DFT results

Formula  Space group  Case  lab value  Functional  Theoretical band-gap energy [eV]
monoclinic AlB₃N₄  Cm  -  -  DFT-LDA  2.47
cubic calcium fluoride (CaF₂)  Fm-3m  uniaxial strain ∥ [111]: -2.25%, transverse dimensions constant  unstrained CaF2 (Fm-3m): band gap 12.0 eV  hybrid DFT (HSE06)  9.55